ZnCuSb [F-43m] was studied in PBEsol, where its logarithmic mean energy of the phonons that couple equals 9.3 meV, its London penetration depth without defects equals 38 nm, its coherence length without defects equals 3687 nm and its product of λ and the phonons' mean square energy equals 64 meV².
Within Boltzmann equation in PET-MAD, on a structure that the potential relaxed and DFT didn't, GaHgLiF6 [P-31c] (temperature: 300) is found to have a mean lattice thermal conductivity at 300 K by the Boltzmann equation in a learned potential of 2.24 W/(m K), a lattice thermal conductivity in its best direction at 300 K by the Boltzmann equation in a learned potential of 2.30 W/(m K), a lattice thermal conductivity in its worst direction at 300 K by the Boltzmann equation in a learned potential of 2.21 W/(m K), a ratio of the best direction's lattice thermal conductivity to the worst's at 300 K by the Boltzmann equation in a learned potential of 1.04, a mean lattice thermal conductivity with one isotope of each element at 300 K by the Boltzmann equation in a learned potential of 2.24 W/(m K) and a mean width of the phonons, as a share of their frequency, at 300 K by the Boltzmann equation in a learned potential of 5.6 %.
PdNaPS4 [I4/mcm] was studied in r2SCAN (remark: without LO-TO splitting), where its highest zone-center phonon frequency equals 583 cm⁻¹.
SrPd2Cd2 [Pnma] was studied in r2SCAN, where its net magnetic moment equals 0.0 μB per atom.
Measurements on GaF3 (R-3c) find a volume of 11.77 Å³/atom (293 K, diffraction). rhombohedral GaF3 was studied in HSE06+D3, where its volume equals 12 Å³ per atom.
Within r2SCAN, LiZn2InO4 [Pc] is found to have a density-of-states mass of the electrons of 0.27 mₑ, an electron mass in the lightest direction of 0.27 mₑ, an electron mass in the heaviest direction of 0.29 mₑ, an electrons' distance to the next band at their edge of 3.28 eV, a density-of-states mass of the holes of 3.59 mₑ and a hole mass in the lightest direction of 2.19 mₑ.
In the lab, BiTlS2 (R-3m) shows a band gap of 0.4 eV. Within r2SCAN+rVV10, BiTlS2 [P4/nmm] is found to have a calculated least direct gap of 1.07 eV.
CoK2H5 [P4/mmm] was studied in r2SCAN, harmonic, where its lowest optical phonon at Γ (negative if imaginary) by r2SCAN equals 109 cm⁻¹, its highest phonon at Γ without the LO shift by r2SCAN equals 1789 cm⁻¹, its lowest phonon among the waves that double the cell (negative if imaginary) by r2SCAN equals 26 cm⁻¹, its most imaginary phonon (negative, or 0 if there is none) by r2SCAN equals 0 cm⁻¹, its top of the phonon spectrum by r2SCAN equals 1790 cm⁻¹ and its mean phonon frequency by r2SCAN equals 711 cm⁻¹.
YSe2S [Cmcm] was studied in r2SCAN, where its least plasma energy over polarisations equals 0.32 eV, its share of sunlight that a flat surface absorbs equals 35 %, its plasmonic quality −ε1/ε2 at 633 nm equals 4.20, its reflectance at 633 nm equals 69 % and its transmittance of daylight through a film 10 nm thick equals 75 %.
Within r2SCAN, Mg3LiKO4 [Cm] is found to have a volume of 12 Å³ per atom.
GeWO4 [Pmmn] was studied in the Bethe-Salpeter equation (on r2SCAN's bands), where its binding energy of the lowest singlet exciton by the Bethe-Salpeter equation equals 0.788 eV, its height of the first bright exciton above the lowest singlet equals 8 meV, its total oscillator strength of the first bright exciton equals 2.55 per nm³, its best-polarised oscillator strength of the first bright exciton equals 7.6 per nm³ and its height of the lowest singlet exciton above the lowest triplet equals 422.0 meV.
Within r2SCAN+rVV10, Hf2Lu3Cs3S10 [Cm] is found to have a volume of 29 Å³ per atom.